Task: estimate the PBE+D3(BJ) result for Ga4N3P (space group P-6m2).
Answer: E_f 0.27 eV atom⁻¹

Q: What does SevenNet-0 (machine-learned potential) give for AuBi2 (space group Fm-3m)?
A: The E_f is -0.06 eV atom⁻¹.

Q: What does DFT-LDA give for monoclinic Sr2ZnWO6 ((001)-plane biaxial strain: +1%)?
A: The length of lattice vector a is 5.617 angstrom, the lattice constant b is 5.604 angstrom, the c lattice constant is 9.562 angstrom, the ρ is 7.090 g/cc, the mean distance to the closest neighbouring atom is 2.043 angstrom and the shortest center-to-vertex distance in the O coordination polyhedron is 1.913 angstrom.
As measured, Sr2ZnWO6 (P21/c) has a = 5.63, b = 5.606 Å (powder X-ray diffraction, on the paper's own axes).

Task: estimate the GGA-PBEsol result for InGaAsBi (space group R3m) (remark: without LO-TO splitting).
Answer: top zone-centre optical mode 231 cm^-1